Benchmark for MgSc (Pm-3m)

### Lattice constant a
| source | value | notes |
|---|---|---|
| DFT-LDA | 3.509 Å | calculated |
| expt. | 3.594 Å | CsCl type, in two-phase alloy with 31.7 at.% Sc |
| expt. | 3.597 Å | experiment quoted from Pearson's Handbook |